Crystal; Symmetry; System; Theory; Theoretical band gap Eg [eV]; measured
NaBiSeTe; R3m; (11-20) surface, 4.4 Å film; HSE06 hybrid DFT; 2.42; -
HfSiSe; P4/nmm; (100) surface, 3.6 Å thin film; DFT (PBEsol); 0.00; -
Cu3TaSeS3; R3m; -; HSE06 hybrid DFT; 2.81; -
NaPF6; Fm-3m; (001) surface, 11.7 Å thin film; DFT (PBE); 6.88; -
FeNi4; C2/m; -; DFT (PBE); 0.00; -
InAl3N4; P3m1; (11-20) surface, 8.0 Å thin film; HSE06@PBE; 2.52; -
Ni3CuAl4; Cmmm; -; r2SCAN meta-GGA; 0.00; -
stishovite (SiO2); P42/mnm; (001) surface, 4.0 Å thin film; DFT (PBE); 1.97; bulk SiO2 (P42/mnm): optical gap 8.75 eV (single crystal, 290 K, optical absorption threshold)
halite (NaCl); -; (110) surface, 10.1 Å thin film; PBE0@PBE; 6.29; bulk NaCl (NaCl structure, Fm-3m): band gap 8.6 eV
Pt3SSe5; Cm; two-dimensional structure, 1-layer-thick film; PBE+D3(BJ); 1.36; -
As4P3I3; Cm; two-dimensional structure, 1-layer-thick film; RPBE+D3; 0.35; -
Mg2PBr; R3m; -; DFT (PBE); 0.44; -